Calculated properties

crystal  space group  case  theory  V/N [Å³/atom]  experiment
CdS  P6$_3$mc, #186  0.5 GPa  Stillinger-Weber (force field)  25  CdS (F-43m) at ambient pressure: volume = 24.81 Å³/atom (diffraction)